{"compound": "BN", "space_group": "#187", "system": "-1.6% isotropic strain within the (0001) plane", "experiment": "unstrained BN (P-6m2): optical gap = 6.04 eV (deep-UV cryogenic micro-photoluminescence of the exciton)", "method": "GFN1-xTB (tight binding)", "calculated band gap [eV]": 4.1}